Simulation summary

DFT (r2SCAN) run on GaNi5P (P4/mmm) finished: volume per atom = 11.2 A^3/atom
DFT (r2SCAN) run on F6Hg3Sn (Pa-3) finished: volume per atom = 19.8 A^3/atom
r2SCAN+rVV10 run on Cs4S5Te (Pmc21) finished: volume per atom = 34.4 A^3/atom
DFT (r2SCAN) run on Nd4Ti7O20 (P2/c) finished: volume per atom = 13.0 A^3/atom
r2SCAN+rVV10 run on Al2BLaRu2 (P4/mmm) finished: volume per atom = 16.7 A^3/atom; vs expt.: volume 16.73 Å³/atom (295 K, diffraction)
DFT (r2SCAN) run on Bi2CaPb2Sb2 (R-3m) finished: volume per atom = 34.5 A^3/atom
r2SCAN+rVV10 run on Ge2O6Ti (R3), no spin finished: volume per atom = 10.3 A^3/atom
DFT (r2SCAN) run on Na4O9P2Ti (Aem2) finished: volume per atom = 12.9 A^3/atom
DFT (r2SCAN) run on FeLu2N3 (Immm) finished: volume per atom = 11.8 A^3/atom
DFT (r2SCAN) run on AgS2Y (R-3m) finished: volume per atom = 21.4 A^3/atom
DFT (r2SCAN) run on Hg4HfCl6 (C2/m) finished: volume per atom = 32.4 A^3/atom
r2SCAN+rVV10 run on CuInSe4Sn (I-4) finished: volume per atom = 26.3 A^3/atom